Simulation summary

Q: What does DFT (LDA) give for CaCu2Si2 in No. 139 (at 6 GPa)?
A: The volume is 15 Å³ per atom.
Experimentally, CaCu2Si2 (I4/mmm) at ambient pressure has a volume of 16.32 Å³/atom (diffraction).

Q: What does DFT-r2SCAN give for Ir5PtW6 in No. 25 (at 2.5 GPa)?
A: The volume is 15 Å³ per atom.

Q: What does DFT-PBE give for alpha-CsCl in Pm-3m?
A: The volume is 37 Å³ per atom.
In experiments on it, the volume is 34.84 Å³/atom (diffraction).

Task: estimate the DFT-r2SCAN result for ordered Mg0.5Hg0.5In2S4 in No. 216 (+1.5% biaxial strain in the (110) plane).
Answer: hole mass (harmonic mean over directions) 1.069 m_e, energy relative to the unstrained cell 4.054 meV/atom and mean in-plane stress, positive in tension 1.840 GPa

Task: estimate the r2SCAN+D3(BJ) result for AlGaMgO4 in No. 160 (+2.4% biaxial strain in the (11-20) plane).
Answer: calculated band gap 3.4 eV

Q: What does DFT-PBEsol give for ordered In0.75Ga0.25 in No. 65 (at 4 GPa) (remark: without LO-TO splitting)?
A: The top optical phonon is 146 cm⁻¹.

Q: What does PBE+D4 give for ordered In0.25Ga0.75Se0.5S0.5 in No. 156 (-2.25% biaxial strain in the (0001) plane)?
A: The volume is 23 Å³ per atom.

Task: estimate the PBE+U result for Eu3Ir3Sb4 in No. 220.
Answer: lattice constant a 10.01 Å

Q: What does WC give for Pb3S2Se in No. 139?
A: The calculated band gap is 0.3 eV.

Task: estimate the RPBE result for ordered Mg0.5Zn0.5O in No. 115 (+2.4% biaxial strain in the (100) plane).
Answer: energy relative to the unstrained cell 8.319 meV/atom and mean in-plane stress, positive in tension 4.921 GPa

Task: estimate the HSE06@PBE result for a sheet of Sn3ICl5 (remark: doubtful).
Answer: ionization potential 6.9 eV

Q: What does PET-OMat-S (machine-learned potential) give for IrAl6 in I4/mmm?
A: The energy of formation is -0.3 eV per atom.

Task: estimate the DFT-PBE result for BrCs2H in No. 123.
Answer: energy of formation -1.0 eV per atom

Task: estimate the DFT-PBE result for Ruddlesden–Popper O7Sr3Ti2 in No. 139.
Answer: hole mass (harmonic mean over directions) 1.421 m_e

Task: estimate the DFT-PBEsol result for ordered NiGe0.125Si0.875 in No. 6 (+1% biaxial strain in the (100) plane).
Answer: calculated band gap 0.0 eV

Task: estimate the DFT (LDA) result for FeMnNiPd in No. 65 (at 1.5 GPa).
Answer: volume 11 Å³ per atom